hexagonal InN, (10-10) biaxial strain, ε = +0.75% / GGA-PBE / volume per atom 16.1 Å3/atom; vs measured: unstrained InN (P63mc): volume = 15.39 Å³/atom (diffraction)